chalcopyrite CuAlS2 (I-42d) by DFT-PBEsol -> lattice parameter a 5.257 Å, c-axis length 10.463 Å [experiment: a = 5.323 Å]
nickel monoboride (Cmcm) by BLYP -> lattice parameter a 3.050 Å, unit-cell parameter b 7.386 Å, c-axis length 3.003 Å [experiment: a = 2.93 Å (oC8, on the paper's own axes)]
Cs2AgInCl6 double perovskite (Fm-3m) by DFT-HSE06 -> lattice parameter a 10.621 Å [experiment: a = 10.481 Å (cubic double perovskite (elpasolite), powder XRD)]
zircon-type yttrium chromate(V) by PBE+D3 (remark: D3 may have made this false) -> lattice parameter a 7.136 Å, c-axis length 6.367 Å [experiment: a = 7.089, c = 6.281 Å (zircon, 300 K, powder XRD)]
kesterite CZGeS (I-4) by revPBE -> lattice parameter a 5.410 Å, c-axis length 10.734 Å [experiment: a = 5.342, c = 10.51 Å (X-ray diffraction)]
zinc cobaltite (Fd-3m) by DFT-PBEsol -> lattice parameter a 8.044 Å [experiment: a = 8.124 Å (spinel)]
iridium triarsenide (Im-3) by DFT-r2SCAN -> lattice parameter a 8.514 Å [experiment: a = 8.467 Å (skutterudite, 298 K)]
silver metaniobate (Pbcm) by revTPSS -> lattice parameter a 5.561 Å, unit-cell parameter b 5.623 Å, c-axis length 15.620 Å [experiment: a = 5.546, b = 5.603, c = 15.636 Å (292 K, diffraction, on the paper's own axes)]
CeIn3 (Pm-3m) by HSE06+D3 -> lattice parameter a 4.624 Å [experiment: a = 4.68 Å (AuCu3 type)]
perovskite BaZrS3 (Pnma) by DFT-HSE06 -> lattice parameter a 7.119 Å, unit-cell parameter b 9.988 Å, c-axis length 7.006 Å [experiment: a = 7.064, b = 9.984, c = 7.022 Å (powder X-ray diffraction, on the paper's own axes)]
C15 GdAl2 by AM05 -> lattice parameter a 7.834 Å [experiment: a = 7.9 Å (Cu2Mg type)]
ordered Ba0.6Sr0.4TiO3 (C2/m) by DFT-PBEsol -> lattice parameter a 16.705 Å, unit-cell parameter b 5.573 Å, c-axis length 6.826 Å
cadmium monoantimonide (Pbca) by RPBE -> lattice parameter a 6.702 Å, unit-cell parameter b 8.528 Å, c-axis length 8.851 Å [experiment: a = 6.47 Å (300 K, on the paper's own axes)]
YNi2B2C (I4/mmm) by DFT-r2SCAN -> lattice parameter a 3.515 Å, c-axis length 10.424 Å [experiment: a = 3.533 Å (diffraction)]
orthorhombic calcium dichloride (Pnnm) by rVV10 -> lattice parameter a 6.161 Å, unit-cell parameter b 6.482 Å, c-axis length 4.135 Å [experiment: a = 6.24, c = 4.2 Å (on the paper's own axes)]
molybdenum(III) bromide (Pmmn) by DFT-r2SCAN -> lattice parameter a 6.194 Å, unit-cell parameter b 11.839 Å, c-axis length 6.838 Å [experiment: a = 6.077, b = 11.442, c = 6.605 Å (298 K, diffraction, on the paper's own axes)]